Calculations on monoclinic cadmium mercury chloride (CdHgCl4) [C2/m] with PET-MAD-S 1.6+D3(BJ) (machine-learned potential) (remark: without LO-TO splitting) yield a top zone-centre optical mode of 231 cm^-1.
Calculations on orthorhombic tungsten molybdenum telluride (WMo3Te8) [Pmm2] with LDA (remark: without LO-TO splitting) yield a top zone-centre optical mode of 290 cm^-1.
Calculations on rock salt yttrium mononitride [Fm-3m] with PBE (remark: without LO-TO splitting) yield a top zone-centre optical mode of 175 cm^-1.
Calculations on trigonal yttrium gallium aluminum nitride (YGaAl2N4) [P3m1] (using the InGaAl2N4 cell parameters) with PBEsol (remark: without LO-TO splitting) yield a top zone-centre optical mode of 821 cm^-1.
Experimentally, HfS2 (P-3m1) has a highest zone-centre phonon of 338 cm⁻¹ (Raman at room temperature). Calculations on 1T-hafnium disulphide with LDA (remark: without LO-TO splitting) yield a top zone-centre optical mode of 340 cm^-1.
Calculations on orthorhombic indium aluminum antimonide (InAl3Sb4) [Pmm2] ((100)-plane biaxial strain: -0.75%) with PBE (remark: without LO-TO splitting) yield a top zone-centre optical mode of 319 cm^-1.
Calculations on rhombohedral cadmium zinc selenide (CdZnSe2) [R3m] (+4.5% biaxial (0001) strain at constant perpendicular cell length) with PBEsol (remark: without LO-TO splitting) yield a top zone-centre optical mode of 193 cm^-1.
With r²SCAN+D3(BJ)-ATM, we obtain for orthorhombic zirconium titanium oxide (ZrTi3O8) [Cmmm] (remark: without LO-TO splitting) a top zone-centre optical mode of 811 cm^-1.
With MACE-MPA-0 (machine-learned potential), we obtain for monoclinic niobium titanium oxide (NbTiO4) [P21/c] (remark: without LO-TO splitting) a top zone-centre optical mode of 576 cm^-1.
With r2SCAN, we obtain for hexagonal barium indium phosphide (BaIn2P2) [P63/mmc] (remark: without LO-TO splitting) a top zone-centre optical mode of 270 cm^-1.
As measured, unstrained LuH2 (Fm-3m) has a highest zone-centre phonon of 1200 cm⁻¹ (powder, Raman spectroscopy). Calculations on fluorite-type LuH2 [Fm-3m] (-1% biaxial strain in the (111) plane) with CHGNet 0.3.0 (machine-learned potential) (remark: without LO-TO splitting) yield a top zone-centre optical mode of 751 cm^-1.
Calculations on orthorhombic potassium yttrium tin oxide (KYSn2O6) [Amm2] with MACE-MPA-0+D3(BJ) (machine-learned potential) (remark: without LO-TO splitting) yield a top zone-centre optical mode of 755 cm^-1.